First-principles data

GGA-PBEsol gives In2Al5P7 (R3m, #160) a volume of 21.8 Å³/atom.
WC gives Ti4TaCo3 (P4/mmm) (+0.8% uniaxial strain along [110]) a density of states within about 0.2 eV of the Fermi level of 1.031 states/eV per atom.
GGA-PBEsol gives TaHfMo2P4 (Pmm2, #25) a phonon-limited resistivity at 300 K of 33.4 μΩ cm.
GGA-PBEsol gives MgScIrSi (F-43m, #216) an elastic constant C44 of 86.32 GPa and a Poisson's ratio (Hill average) of 0.355.
SOGGA gives ordered AuGe0.5Si0.5S2 (Fmm2, #42) (on the lattice of Ag2GeSiS4) (remark: doubtful) a mean electronic relative permittivity of 11.00 and a long-wavelength refractive index (mean over directions) of 3.317.
r2SCAN+rVV10 gives WTaTe4 (R3m) a volume of 26.5 Å³/atom.
BEEF-vdW gives WCu2 (I4/mmm, #139) a volume of 13.6 Å³/atom.
PET-OMAD-S (machine-learned potential) gives Sn2GeSi (R3m) a bulk modulus of 54 GPa.
r2SCAN meta-GGA gives RbK2TlCl4 (P2/m, #10) a mean electron effective mass of 0.69 m_e.
PET-OMat-S (machine-learned potential) predicts that ordered Sr0.5Ca0.5O2 (C2, #5) (+3% biaxial strain in the (001) plane) has a lowest optical phonon at the zone centre (negative if imaginary) of 123.3 cm⁻¹, a mean lattice thermal conductivity at 300 K of 3.447 W/(m K) and a mean lattice thermal conductivity at 300 K with a single isotope of each element of 3.455 W/(m K).
SCAN gives SrRu2GeAs (I4mm, #107) (remark: doubtful: it includes the strain energy of another functional's geometry) a formation energy of -0.71 eV/atom.
r2SCAN meta-GGA predicts that CsK2Au3 (P4/mmm, #123) (remark: doubtful: the gap is so narrow that the bands may be inverted) has a hole mass (harmonic mean over directions) of 0.153 m_e.
DFT-LDA predicts that chalcopyrite CaGeN2 has a theoretical band gap of 2.82 eV.
HSE06 hybrid DFT predicts that Cu2AlGaS2Se2 (C2) has a mean distance from Al to its 4 nearest neighbours of 2.334 Å and a mean distance from Ga to its 4 nearest neighbours of 2.359 Å.
rVV10 predicts that Ti3S2Se4 (P3m1) (remark: without LO-TO splitting) has a highest zone-center phonon frequency of 339 cm-1.
SevenNet-l3i5 (machine-learned potential) gives ilmenite-type MnSnO3 (remark: not the ground state) a lowest optical phonon at the zone centre (negative if imaginary) of 118.7 cm⁻¹.
DFT-LDA gives TaCo2Al (Fm-3m, #225) (remark: doubtful) a volume of 12.4 Å³/atom.
Experiment gives WB2 (P6/mmm) a volume of 8.03 Å³/atom (diffraction). r2SCAN+D3(BJ)-ATM+SOC predicts that AlB2-type WB2 (P6/mmm, #191) has a volume of 8.7 Å³/atom.
GGA-PBEsol predicts that Gd6TeO12 (R-3, #148) has a formation energy of -3.13 eV/atom.
HISS predicts that In4Al2AsSb5 (P3m1, #156) (+1% biaxial strain in the (0001) plane) has a theoretical smallest direct gap of 0.546 eV, an energy relative to the unstrained cell of 2.325 meV/atom and a mean in-plane stress, positive in tension of 1.168 GPa.
HSE06 hybrid DFT predicts that YHSSe (P21/m, #11) has a theoretical band gap of 2.60 eV.
CAM-B3LYP predicts that LiFe2IO6 (R3, #146) has a net magnetic moment of 0.00 μB/atom.
MACE-MPA-0 (machine-learned potential) gives Zn3CdSSeTe2 (Cm) a bulk modulus of 48 GPa.
rVV10 predicts that AsSe2 (C2/m, #12) has a volume of 26.5 Å³/atom.
When unstrained WSe2 (P63/mmc) is measured, the volume is 20.15 Å³/atom (diffraction). PET-OMAD-S+D3(BJ) (machine-learned potential) predicts that 2H-WSe2 (P63/mmc) (-3% uniaxial strain along [0001]) has a volume of 18.4 Å³/atom.
GGA-PBEsol gives Ti4CdC2P (P-6m2) an elastic constant C33 of 262.2 GPa, an elastic constant C44 of 63.57 GPa, a Poisson's ratio (Hill average) of 0.279, a longitudinal speed of sound in a polycrystal of 6.722 km/s, a transverse speed of sound in a polycrystal of 3.721 km/s and an elastic Debye temperature of 519.4 K.
GGA-PBEsol gives LuGaO3 (Imma) a mean electron effective mass of 0.37 m_e.
r2SCAN meta-GGA gives zinc-blende SiGe (F-43m) (-0.5% uniaxial strain along [110]) a density of 3.939 g/cm³, a mean distance to the nearest neighbour of 2.396 Å, a shortest distance from Si to its first shell of neighbours of 2.396 Å, a longest distance from Si to its first shell of neighbours of 2.400 Å and a mean transverse strain of 0.091 %.
r2SCAN meta-GGA gives PtGe2 (Pnnm, #58) (+3.6% uniaxial strain along [001]) (remark: without LO-TO splitting) a highest zone-center phonon frequency of 242 cm-1.
GGA-PBEsol gives In6GaP2As5 (R3m, #160) a formation energy of -0.19 eV/atom.
GGA-PBEsol gives ordered Ge0.5Sn0.5S0.5Se0.5 (R-3m, #166) a lowest optical phonon at the zone centre (negative if imaginary) of -59.48 cm⁻¹.
HSE06 hybrid DFT gives LaCu2Ni3 (P6/mmm, #191) a volume of 14.7 Å³/atom.